* Al$_{2}$GaSb$_{3}$ [P3m1, No. 156], neutral point defect Sb$_{Ga}$, 24-site supercell: DFT-r2SCAN calculated gap between the highest occupied and lowest unoccupied levels 0.000 eV
* GaTe [R3m, No. 160], 2D sheet, 3-layer-thick film: HSE06@PBE calculated minimum direct band gap 1.577 eV; vs experiment: GaTe (P63/mmc): smallest direct gap = 1.45 eV (film, optical transmission)
* Nb$_{2}$Zr$_{4}$CN$_{5}$ [P2/m, No. 10], small pair separation: rSCAN (remark: doubtful: it includes the strain energy of another functional's geometry) pair interaction energy E$_{int}$ (negative values indicate attraction) 0.123 eV
* trigonal ordered In0.5Ga0.25Al0.25Sb [P3m1], (11-20) surface, 11.2 Å film: DFT-r2SCAN (remark: doubtful: it includes the strain energy of another functional's geometry) surface energy γ 0.41 J m-2
* CdI2-type MgBr$_{2}$ [P$\bar{3}$m1, No. 164], 2D sheet, 2-layer-thick film: PET-OMat-S+D3(BJ) (machine-learned potential) cleavage energy E$_{cl}$ 0.21 J m-2
* ZrP [Fm-3m]: DFT-r2SCAN (remark: doubtful: the k-mesh, or the interpolation on it, may be too coarse) density of states within about 0.4 eV of the Fermi energy 0.453 states/eV per atom
* SnSi$_{5}$ [Imm2, No. 44], (010) slab, film thickness: 5.9 Å, termination: H: DFT-PBEsol calculated minimum direct band gap 1.055 eV
* SnHfS$_{4}$ [Pc, No. 7], (010) slab, 6.3 Å thick: PBE0@PBE calculated minimum direct band gap 2.333 eV
* wurtzite ZnO [P63mc], N substituting for O, 25% N: PBEsol0 (remark: doubtful) total magnetic moment per cell 0.320 μ_B, largest atomic spin magnetic moment 0.187 μ_B
* antifluorite Mg$_{2}$Ge: PET-OMAD-S (machine-learned potential) atomic volume 21.4 Å^3/atom
* Heusler AlFe$_{2}$Mn, point defect Mo$_{Fe}$, 1/16 substitution: DFT-PBEsol (remark: not the ground state) substitution energy E$_{sub}$ 1.34 eV
* NiCoZrSi$_{2}$ [I$\bar{4}$m2, No. 119], (100) slab, 7.4 Å thick: DFT-PBEsol work function φ 4.44 eV